DFT results

- TaAlO4 (space group #65): SevenNet-l3i5 (machine-learned potential) volume per atom 10.6 Å³ per atom; vs lab value: TaAlO4 (C2/m): volume = 11.73 Å³/atom (diffraction)
- AgBS2 (space group #122): DFT-PBEsol hole effective mass m_h* harmonically averaged over directions 0.804 mₑ
- Ag7InS4 (space group #12): DFT-PBEsol electron band mass 0.18 mₑ
- Co3Cu3Al2 (space group R-3m): DFT-r2SCAN density of states within about 0.2 eV of the Fermi energy 0.640 states/eV per atom, DOS spin polarization near E_F -50.32 %, maximum atom-resolved spin moment 1.758 Bohr magnetons
- SnHfSrBaO6 (space group #131), -3% biaxial strain in the (001) plane: DFT-PBEsol (remark: doubtful) hole effective mass m_h* harmonically averaged over directions 1.129 mₑ
- Cr3Se4 (space group #12): DFT-PBEsol ρ_calc 6.014 g/cm³, mean NN distance 2.497 Å, length of lattice vector a 12.95 Å, b lattice parameter 3.592 Å, lattice parameter c 6.305 Å, conventional unit-cell parameter β 117.3 degrees; vs lab value: density = 5.818 g/cm³ (monoclinic, NiAs-related, X-ray density, X-ray diffraction), b = 3.607 Å (diffraction, on the paper's own axes)
- FeCsSe2 (space group #71), no spin: WC (remark: doubtful: it includes the strain energy of another functional's geometry) E − E_FM (reference started ferromagnetic) 116.2 meV per Fe atom
- cubic CsPbF3 (space group Pm-3m): DFT-PBE (remark: doubtful; without LO-TO splitting) highest-frequency Γ mode without LO–TO splitting 167 1/cm
- Al2YLaO6 (space group #225): SevenNet-l3i5 (machine-learned potential) heat of formation -3.24 eV/atom
- H2CdO2 (space group P-3m1): PBE+D3(BJ) (remark: without LO-TO splitting) highest-frequency Γ mode without LO–TO splitting 3684 1/cm; vs lab value: highest zone-centre phonon = 3607 cm⁻¹ (powder, infrared absorption)
- ordered Ge0.5Si0.5O2 (space group #10): DFT-PBEsol total-energy difference E − E(ordered Pmn21) -3.124 meV atom⁻¹
- SnHgBr6, two-dimensional structure: LDA+U calculated smallest valence-to-conduction band gap at the same k-point 1.880 eV
- PdBi (space group #194), +2.4% uniaxial strain along [1-100]: DFT-r2SCAN density of states within about 0.2 eV of the Fermi energy 0.460 states/eV per atom, avg. Fermi velocity v_F 8.871 10⁵ m/s
- MoIrSiGe (space group Pmm2), at 9 GPa: DFT-PBE volume per atom 13.8 Å³ per atom
- GaP (space group #166): GFN1-xTB (tight binding) volume per atom 23.6 Å³ per atom; vs lab value: GaP (F-43m): volume = 20.24 Å³/atom (diffraction)
- InAl3N4 (space group Cm): PBE+D3(BJ) volume per atom 11.7 Å³ per atom
- VCl (space group #225): DFT (LDA) (remark: not the ground state) density of states within about 0.2 eV of the Fermi energy 1.611 states/eV per atom, avg. Fermi velocity v_F 2.896 10⁵ m/s, DOS spin polarization near E_F 62.65 %, maximum atom-resolved spin moment 2.156 Bohr magnetons
- CrPO5 (space group P4/n): DFT-r2SCAN net magnetization 0.14 Bohr magnetons per atom
- zinc-blende GaAs (space group F-43m), +3% biaxial strain in the (001) plane, other dimensions held: Tersoff (force field) lowest q = 0 optical phonon frequency ν_opt (minus sign if imaginary) 318.8 1/cm
- double perovskite MoNiBa2O6: DFT-r2SCAN (remark: not the ground state) volume per atom 13.0 Å³ per atom; vs lab value: volume = 13.03 Å³/atom (diffraction)
- InGaSe3 (space group Cm): DFT-PBE electron band mass 0.18 mₑ
- BiBaLi (space group #189), -1% uniaxial strain along [0001]: PBE+D3(BJ) strain energy per atom 0.503 meV atom⁻¹, uniaxial tensile stress (negative in compression) -0.476 GPa
- cubic TiPbO3 (space group #221): DFT-PBEsol volume per atom 12.1 Å³ per atom; vs lab value: TiPbO3 (P4mm): volume = 12.68 Å³/atom (298 K, diffraction)
- TiNb2TaO8 (space group Pm), +2.4% biaxial strain in the (010) plane: DFT-PBE calculated E_g 0.00 eV
- Pd3Ag5 (space group #139): DFT-PBE volume per atom 16.8 Å³ per atom
- ordered FeGe0.25Si0.75 (space group #146): DFT-PBEsol volume per atom 11.1 Å³ per atom
- ordered GdGe0.5Si0.5 (space group #38): PET-OMat-S (machine-learned potential) polycrystalline shear modulus in the Voigt-Reuss-Hill approximation 38.73 GPa, Hill-averaged Young's modulus 96.81 GPa, Poisson's ratio (Hill) 0.250, v_L (polycrystal) 3.950 km/s, polycrystalline transverse sound velocity 2.281 km/s, Debye characteristic temperature from elastic data 264.5 K
- TiSi (space group #65): PET-OMAD-S (machine-learned potential) lowest q = 0 optical phonon frequency ν_opt (minus sign if imaginary) 182.5 1/cm
- Nb2SrSnO6 (space group #123): DFT-r2SCAN volume per atom 13.2 Å³ per atom
- Ti2ZrBa3O9 (space group #99), +3% uniaxial strain along [100]: DFT-PBEsol volume per atom 13.6 Å³ per atom
- 2H-BaCoO3 (space group P63/mmc), -1% biaxial strain in the (0001) plane: PET-OMat-S (machine-learned potential) strain energy per atom 1.660 meV atom⁻¹, average in-plane stress (σ_xx + σ_yy)/2 (tensile > 0) -2.012 GPa
- Co6ZrHfB (space group #99), -2.4% biaxial strain in the (100) plane: PET-OMat-S (machine-learned potential) strain energy per atom 16.95 meV atom⁻¹, average in-plane stress (σ_xx + σ_yy)/2 (tensile > 0) -9.813 GPa